DFT results

We ran HSE on FeAg2Cu (P4/mmm) and found that its density of states within about 0.2 eV of the Fermi energy is 0.316 states/eV per atom, its spin polarization near E_F is -23.09 % and its maximum atom-resolved spin moment is 3.437 Bohr magnetons.
When Mn5Si (Cmmm) is calculated with MS-B86bl (remark: doubtful), the density of states within about 0.2 eV of the Fermi energy is 0.942 states/eV per atom, the spin polarization near E_F is 7.44 % and the maximum atom-resolved spin moment is 2.376 Bohr magnetons.
When rhombohedral PtNi (R3̄m) is calculated with GGA-PBEsol, the density of states within about 0.2 eV of the Fermi energy is 1.461 states/eV per atom, the average v_F is 3.385 10⁵ m/s, the spin polarization near E_F is -64.65 % and the maximum atom-resolved spin moment is 0.794 Bohr magnetons. Experimentally, Ni0.5Pt0.5 (alloy, Fm-3m) has an ordered moment of 0.28 μB (for Ni, magnetic diffuse neutron scattering).
When hexagonal TiCuGe (P6̄2m) (lattice fixed to that of TiPdGe) is calculated with r²SCAN, the density of states within about 0.2 eV of the Fermi energy is 0.955 states/eV per atom.